With DFT (r2SCAN), we obtain for rutile-type zirconium oxide (at 6 GPa) a calculated energy gap of 4.19 eV. Measurements on ZrO2 (phase not stated) find a band gap of 5.8 eV (gate oxide).

With PET-OMat-S (machine-learned potential), we obtain for ordered CdSe0.2Te0.8 (I-4m2) an E_form of -0.49 eV atom⁻¹.

Calculations on fcc ruthenium metal with AM05 yield a volume per atom of 13.4 Å^3/atom. As measured, Ru (P63/mmc) has a volume of 13.57 Å³/atom (diffraction).

Calculations on chalcopyrite AIS (-1% [100] uniaxial strain) with hybrid DFT (HSE06) yield a volume per atom of 24.8 Å^3/atom. In the lab, unstrained AgInS2 (I-42d) shows a volume of 24.16 Å³/atom (diffraction).